First-principles data

BaScCuTe3 (P21/m)
functional: PBEsol
remark: without LO-TO splitting
highest optical phonon frequency at Γ: 232 cm⁻¹

magnesium aluminate spinel, -3% uniaxial strain parallel to [111]
functional: PBEsol
remark: without LO-TO splitting
highest optical phonon frequency at Γ: 762 cm⁻¹
measured: unstrained MgAl2O4 (cubic spinel, Fd-3m): highest zone-centre phonon 768 cm⁻¹ (single crystal, confocal Raman)

CaNi2GaSi (I4mm)
functional: PET-OMat-S (machine-learned potential)
remark: without LO-TO splitting
highest optical phonon frequency at Γ: 360 cm⁻¹

NiScC2 (No. 38)
functional: PBEsol
remark: without LO-TO splitting
highest optical phonon frequency at Γ: 1383 cm⁻¹